Calculated properties

Crystal	Space group	Functional	Remark	Result	lab value
Al3As2P	No. 156	PET-OMAD-S (machine-learned potential)	-	elastic constant C44 33.15 GPa; Poisson's ratio (Hill average) 0.277; Vickers hardness (empirical estimate) 5.708 GPa; longitudinal speed of sound in a polycrystal 6.107 km/s; transverse speed of sound in a polycrystal 3.392 km/s; elastic Debye temperature 401.1 K	-
magnesia (MgO)	No. 136	PBEsol	without LO-TO splitting	highest zone-center phonon 608 cm-1	MgO (rocksalt, Fm-3m): highest zone-centre phonon 396 cm⁻¹ (single crystal, 300 K, infrared spectroscopic ellipsometry)